compound	space group	system	observed	functional	result
Cs2CaSnS4	I-42m, #121	-	-	r2SCAN	net magnetization 0.00 μ_B/atom
CaAu	Cmcm, #63	-	-	r2SCAN	heat of formation -0.85 eV/atom
ZrCuSiAs	P4/nmm, #129	-	-	phonons alone in PBEsol, at 300 K	electron mean free path at 300 K 18.1 nm
CaCu3Co4O12	Im-3	-	-	r2SCAN+U	net magnetization 0.02 μ_B/atom
HfZrIr	Fmmm, #69	-	-	r2SCAN+rVV10	⟨σ_abs⟩/V over the 700–1350 nm band for a small sphere in H₂O 5.1 μm² per μm³; ⟨σ_abs⟩/V over the 400–700 nm band for a small sphere in H₂O 14.3 μm² per μm³
La2ZnAl3	R-3m, #166	-	-	r2SCAN+rVV10	net magnetization 0.00 μ_B/atom
YAsSe	Pnma, #62	-	-	r2SCAN	net magnetization 0.00 μ_B/atom
KMgSb	P4/nmm, #129	temperature: 300, grain: 50	-	Boltzmann equation in r2SCAN	isotropic average of the lattice thermal conductivity tensor at 300 K (Boltzmann transport, r2SCAN meta-GGA) 3.79 W/(m K); 300 K lattice thermal conductivity (LTC) in the lowest-κ direction from r2SCAN Boltzmann transport calculations 1.57 W/(m K); ratio of maximum to minimum directional lattice thermal conductivity at 300 K from the Boltzmann transport equation with the r2SCAN functional 3.13; mean relative phonon linewidth at 300 K (BTE, r2SCAN) 1.4 %; Wigner coherence term as a fraction of the total lattice thermal conductivity at 300 K (r2SCAN, Boltzmann transport) 2 %; r2SCAN lattice thermal conductivity at 300 K for a grain size of 50 nm 2.3 W/(m K)
Li3BN2	C2/c	-	-	HSE06	calculated minimum direct energy gap 4.68 eV
LiLaSb2	I4/mmm, #139	-	-	r2SCAN	calculated bandgap energy 0.00 eV
TlBiF4	R-3m, #166	-	-	r2SCAN	crystal density 7.39 g/cm³; crystal binding energy relative to isolated atoms 3.67 eV/atom
SrMg2SiH2	P-3m1, #164	-	-	r2SCAN	mean atomic volume 19.1 Å^3/atom
L-antimony(III) oxide fluoride	Pnma, #62	-	-	HSE06	calculated minimum direct energy gap 4.51 eV
stetindite (cerium(IV) orthosilicate)	-	-	volume 12.49 Å³/atom (diffraction)	r2SCAN+rVV10	mean atomic volume 12.6 Å^3/atom
manganese dibromide (MnBr2)	Pnnm, #58	-	-	r2SCAN+U+rVV10	electron density-of-states effective mass 0.67 m_0; minimum CB to CB+1 separation ΔE_min around the CBM 0.41 eV; effective electron mass m_n* in the direction of lowest mass 0.66 m_0; m*_e along the heaviest axis 0.95 m_0; vertical energy gap from the conduction band edge to the next band up 0.43 eV; DOS effective mass m_d* for holes 2.42 m_0
NH4GaF4	I4/mcm	-	-	HSE06+D3	calculated minimum direct energy gap 7.81 eV; crystal density 3.08 g/cm³; energy above the convex hull of competing phases 26 meV atom⁻¹
barium trisulfide (BaS3)	P-42_1m, #113	-	density 3.94 g/cm³	r2SCAN	crystal density 3.85 g/cm³; energy above the convex hull of competing phases -27 meV atom⁻¹; crystal binding energy relative to isolated atoms 3.99 eV/atom
Ba2CaLaSb3	P213	-	-	r2SCAN+rVV10	mean atomic volume 36.4 Å^3/atom
Mg4CuTl5	P4/m, #83	-	-	r2SCAN	crystal density 8.28 g/cm³; energy above the convex hull of competing phases 71 meV atom⁻¹; crystal binding energy relative to isolated atoms 2.10 eV/atom; DOS at E_F 0.37 per eV per atom
Li2CuP	P63/mmc	-	-	r2SCAN	heat of formation -0.64 eV/atom
monoclinic aluminium niobate	C2/m, #12	-	-	r2SCAN	crystal density 4.33 g/cm³; energy above the convex hull of competing phases -27 meV atom⁻¹; crystal binding energy relative to isolated atoms 6.64 eV/atom
Y3AlC3	Pmma, #51	-	-	r2SCAN+rVV10	net magnetization 0.00 μ_B/atom
CuMgAuO4	Imma	-	-	r2SCAN	mean atomic volume 13.3 Å^3/atom
Ca4Hg3Zn4F18	P-1, #2	-	-	r2SCAN	mean atomic volume 14.3 Å^3/atom